Q: What does DFT (PBEsol) give for AlInPAs [I2_12_12_1]?
A: The mean nearest-neighbour (NN) distance of aluminum for a coordination number of 4 is 2.415 angstrom.

Task: estimate the DFT (PBEsol) result for CdSnF6 [R-3].
Answer: theoretical maximum bandgap in the neighbourhood of the Fermi energy 3.868 eV and theoretical occupied-unoccupied gap 3.868 eV

Task: estimate the DFT (PBEsol) result for ReRu [R-3m].
Answer: DOS within ~0.2 eV of E_F 0.978 states/eV per atom and mean carrier speed at the Fermi energy 5.626 10⁵ m/s

Q: What does DFT (PBEsol) give for the (110) face of Co2GaAl [P4/mmm] (slab thickness = 6.0 Å)?
A: The theoretical band gap E_g is 0.00 eV.

Q: What does PET-OMAD-S (machine-learned potential) give for ScTa3Re2 [Imm2]?
A: The bulk modulus K is 203 GPa.

Q: What does DFT (PBEsol) give for a sheet of HfMoSe2Te2?
A: The DOS within ~0.4 eV of E_F is 0.605 states/eV per atom.

Task: estimate the MACE-MPA-0 (machine-learned potential) result for the (0001) face of MgGeO3 ilmenite (slab thickness = 4.6 Å).
Answer: surface energy per unit area 1.06 J/m²

Q: What does r2SCAN+rVV10 give for InGaAl2O6 [Cm]?
A: The theoretical maximum bandgap in the neighbourhood of the Fermi energy is 3.396 eV and the theoretical occupied-unoccupied gap is 3.396 eV.

Q: What does GFN1-xTB (tight binding) give for Mo3ReS6Se2 [Cm] (remark: doubtful: it relaxed to a cell whose proportions differ from the given one's by over 8%)?
A: The DOS within ~0.4 eV of E_F is 0.246 states/eV per atom.

Task: estimate the DFT (PBE) result for Hf2NbWO8 [P1].
Answer: E_f -2.76 eV/atom

Q: What does DFT (PBEsol) give for the (010) face of Ta2NbCN2 [Amm2] (slab thickness = 4.6 Å)?
A: The work function is 4.45 eV.

Q: What does DFT (PBEsol) give for AuGa [C2]?
A: The atomic volume is 18.5 A^3/atom.
In the lab, AuGa (Pnma) shows a volume of 17.14 Å³/atom (diffraction).

Task: estimate the HSE06@PBE result for a neutral Al-on-Ga antisite defect (Al_Ga) (next to 3 As and 1 Sb) in GaAl2AsSb2 [Pm] (24-atom supercell).
Answer: theoretical maximum bandgap in the neighbourhood of the Fermi energy 1.130 eV and theoretical occupied-unoccupied gap 1.130 eV

Q: What does PBE+D3(BJ) give for the (110) face of CdSnS2 [P4/mmm] (slab thickness = 8.4 Å)?
A: The DOS within ~0.2 eV of E_F is 0.102 states/eV per atom.

Q: What does DFT-LDA give for ZrTa3C4 [Pm-3m]?
A: The DOS within ~0.4 eV of E_F is 0.308 states/eV per atom.

Task: estimate the DFT (PBE) result for the (001) face of PdAu [P2/m] (slab thickness = 11.5 Å) (remark: doubtful).
Answer: DOS within ~0.2 eV of E_F 0.717 states/eV per atom

Q: What does PBE+D3 give for Bi2CdS4 [I-42d]?
A: The E_f is -0.49 eV/atom.

Q: What does DFT (PBEsol) give for a neutral Zn monovacancy (V_Zn) in Cd2HgZnS4 [P3m1] (32-atom supercell)?
A: The average outward breathing displacement of the defect's nearest neighbours is 0.007 angstrom and the displacement d_max of the most displaced host atom is 0.259 angstrom.

Q: What does SevenNet-0 (machine-learned potential) give for a neutral Ge-on-Si antisite defect (Ge_Si) (site 1 of 2) in SnSi2Ge3 [P3m1] (24-atom cell, μ_i = μ_i(pure element))?
A: The formation energy is -0.04 eV.

Q: What does HSE06 hybrid DFT give for the (11-20) face of 2H-ScCuO2 (slab thickness = 4.9 Å)?
A: The conduction band minimum below the vacuum level is 1.67 eV.

Q: What does HSEsol give for the (110) face of SiO2 [C222_1] (slab thickness = 4.3 Å)?
A: The VBM depth below vacuum is 9.77 eV.
Experimentally, SiO2 (amorphous) has an ionisation energy of 9.4 eV.

Q: What does MS2 give for SrPbHfTiO6 [I-4] (remark: doubtful: it includes the strain energy of another functional's geometry)?
A: The mixing energy relative to Sr2HfTiO6 and Pb2HfTiO6 in the I4/m structure is -1.768 meV/atom.

Q: What does DFT (PBE) give for Hf2ZrC3 [P2/m]?
A: The DOS within ~0.4 eV of E_F is 0.143 states/eV per atom.

Q: What does DFT (PBE) give for the (100) face of NiFe [C2/m] (slab thickness = 4.1 Å)?
A: The magnetization M is 1.74 μB/atom.

Task: estimate the PW91 result for the (110) face of galena (PbS) (slab thickness = 8.5 Å) (remark: doubtful: it includes the strain energy of another functional's geometry).
Answer: surface energy per unit area 0.27 J/m²

Q: What does DFT (PBE) give for a (100) thin film of ZrAl3 (roughly 8 Å in thickness, outermost Al sites occupied by Ag)?
A: The work function is 3.96 eV.

Q: What does DFT (PBE) give for FeSi-type CrSi (remark: doubtful: it includes the strain energy of another functional's geometry)?
A: The E_f is -0.27 eV/atom.
Measurements on CrSi (P213) find a formation enthalpy of -53.3 kJ/mol (298 K, Knudsen effusion mass spectrometry).

Task: estimate the WC result for Ge2Y2Te5 [P-3m1].
Answer: theoretical maximum bandgap in the neighbourhood of the Fermi energy 0.868 eV and theoretical occupied-unoccupied gap 0.868 eV

Q: What does HSE06 hybrid DFT give for a Ga substitutional on Zn (Ga_Zn) (site 2 of 3) in 9R-ZnS (8.33% Ga-doped) (remark: doubtful)?
A: The net spin magnetic moment per cell is 0.487 μ_B and the maximum spin magnetic moment on a single atom is 0.165 μ_B.

Q: What does PW91 give for Ru3Ag [P4/mmm]?
A: The DOS within ~0.2 eV of E_F is 1.288 states/eV per atom.

Task: estimate the DFT (PBEsol) result for SnGeSeTe [Pmm2] (-0.75% biaxial strain in the (001) plane, indexed on the ordered cell).
Answer: cell length a 4.122 angstrom, b 5.866 angstrom and c 4.490 angstrom

Task: estimate the DFT-LDA result for TiSnS2Se2 [C2/m].
Answer: atomic volume 21.4 A^3/atom